PBE0 run on monoclinic ordered Ba0.6Sr0.4TiO3 (space group C2/m) finished: lattice parameter a = 16.723 Å, b = 5.579 Å, unit cell dimension c = 6.833 Å, angle between the a and c axes = 105.80 °
revTPSS run on Th2Se5 (space group Pbcn) finished: lattice parameter a = 7.965 Å, b = 10.693 Å, unit cell dimension c = 7.968 Å; vs experiment: a = 7.922, b = 10.716, c = 7.938 Å (diffraction, on the paper's own axes)